DFT results

Formula; Space group; Case; Method; Remark; Result; measured
hexagonal Ba₂H₃NO₆; P6̄2m, no. 189; on the lattice of Sr2H3NO6; HSE06; -; calculated energy band gap 3.72 eV; -
trigonal Ba₂CoVO₆; P3̄m1, no. 164; -; r2SCAN; -; net magnetic moment μ 0.00 μ_B/atom; -
Hf₂TiSe₆; -; two-dimensional crystal, +2% uniaxial strain in its plane, at right angles to a shortest lattice vector, other dimensions held; PBE; -; ionisation energy 5.25 eV; -
monoclinic SnSiS₄; P2, no. 3; -; PBE+D3; -; enthalpy of formation -0.47 eV per atom; -
hexagonal diamond silicon; -; -; GW (G₀W₀@PBEsol); -; calculated energy band gap 0.90 eV; band gap 1.2 eV (4-layer polytype, optical transmission)
trigonal Nb₂VN₃; P3̄m1, no. 164; at 1.5 GPa; LAK; -; electronic density of states near the Fermi level (within about 0.2 eV) 0.584 states/eV per atom; -
rhombohedral Ba₃RuMn₂O₉; R3m, no. 160; -; PBEsol; -; enthalpy of formation -2.19 eV per atom; -
AlB7P8; P-6m2; -; PBE+D3(BJ); -; volume 16.1 Å³/atom; -
monoclinic In₂GaAsSb₂; C2/m, no. 12; C2 order with 50% unlike pairs; vdW-DF-cx; -; enthalpy of formation -0.01 eV per atom; -
La2FeCoSi2; P-4m2; -1.5% biaxial strain in the (001) plane; PBEsol; -; εzz (z normal to the (001) plane) 1.667 %; -
monoclinic W₂S₃Se; Cm, no. 8; +2% biaxial strain in the (100) plane; PET-OMAD-S+D3(BJ) (machine-learned potential); -; "strain energy 12.61 meV per atom; mean in-plane stress (negative in compression) 5.773 GPa"; -
orthorhombic WCrO₆; Amm2, no. 38; -; TPSS; -; calculated energy band gap 1.02 eV; -
CoPt2NiSi4; Pm; +1.5% biaxial strain in the (001) plane; PBE; -; "maximum first-shell bond length around cobalt 2.831 angstrom; εzz (z normal to the (001) plane) -1.295 %"; -
orthorhombic cadmium manganite; Fddd, no. 70; -; PBE; -; me* 0.93 mₑ; -
molybdenum ditelluride; -; two-dimensional crystal, -2% uniaxial strain in its plane, at right angles to a shortest lattice vector; PBE; -; "strain energy 4.094 meV per atom; σ2D (uniaxial, tensile positive) -1.823 N/m"; -
wurtzite silicon carbide; -; started as wurtzite; PBE; doubtful: it includes the strain energy of another functional's geometry; enthalpy of formation -0.27 eV per atom; SiC (phase not stated): formation enthalpy -66.2 kJ/mol (298 K)
tetragonal InHF₂; P4/mmm, no. 123; -; PBEsol; without LO-TO splitting; highest optical phonon frequency at Γ 1813 1/cm; -
monoclinic zinc metastannate; P2/c, no. 13; -2% biaxial strain in the (001) plane; PBE; -; "strain energy 7.344 meV per atom; mean in-plane stress (negative in compression) -5.139 GPa"; -
Mo₂SeS₃; -; two-dimensional crystal, +0.8% biaxial strain in its plane; LDA; -; "average distance from each atom to its closest neighbor 2.398 angstrom; thickness d from the bottommost to the topmost atom 3.236 angstrom; smallest first-neighbour distance of molybdenum 2.374 angstrom; maximum first-shell bond length around molybdenum 2.503 angstrom"; -
Mo₄S₆TeSe; -; two-dimensional crystal, -1.5% biaxial strain in its plane; GLLB-SC; -; calculated energy band gap 2.33 eV; -
monoclinic FeCo₂Pt; P2/m, no. 10; -; PBEsol; -; "density 12.64 g/cm³; average distance from each atom to its closest neighbor 2.564 angstrom; cell parameter a 4.413 angstrom; lattice parameter b 2.611 angstrom; c lattice constant 4.448 angstrom; lattice angle β of the conventional cell 109.1 deg"; -
Mg6ZnS7; R-3m; -1.5% uniaxial strain along [0001]; PBE; -; me* 0.41 mₑ; -
Ga3PAsSb; Imm2; +1.2% uniaxial strain along [001]; HSE06@PBE; -; calculated energy band gap 0.95 eV; -
cubic TiTaRu₂; Fm3̄m, no. 225; -; revPBE; doubtful; electronic density of states near the Fermi level (within about 0.2 eV) 0.891 states/eV per atom; -
C40 vanadium disilicide; P6₂22, no. 180; +1% biaxial strain in the (0001) plane; PBEsol; -; volume 12.7 Å³/atom; unstrained VSi2 (P6422): volume 12.82 Å³/atom (diffraction)
orthorhombic vanadium pentasulfide; Pbam, no. 55; at 10 GPa; PBE; -; "electronic density of states near the Fermi level (within about 0.4 eV) 0.562 states/eV per atom; spin polarization near EF 21.50 %; largest single-site spin moment (m_max) 0.856 μB"; -
tetragonal Al₅P₄As; I4̄, no. 82; -1% biaxial strain in the (001) plane; HSE06@PBE; -; calculated energy band gap 2.16 eV; -
rhombohedral Li₄Rh₂CdPb; R3m, no. 160; -; MACE-MPA-0 (machine-learned potential); -; bulk modulus B0 61 GPa; -
orthorhombic Ga₆SbBi₅; Pmm2, no. 25; +2.4% uniaxial strain along [100]; PBEsol; -; volume 31.4 Å³/atom; -
monoclinic ZrNbNi₂; Pm, no. 6; -; rSCAN; -; "electronic density of states near the Fermi level (within about 0.2 eV) 1.012 states/eV per atom; Fermi-surface average of vF 1.959 10⁵ m/s"; -
monoclinic K₂Fe₂Ta₄O₁₃; C2/m, no. 12; -; PBE+U; -; largest single-site spin moment (m_max) 3.740 μB; -
monoclinic Ta₂Nb₂AsP₃; Cm, no. 8; +1.2% biaxial strain in the (010) plane; PET-MAD-S 1.6 (machine-learned potential); -; volume 16.5 Å³/atom; -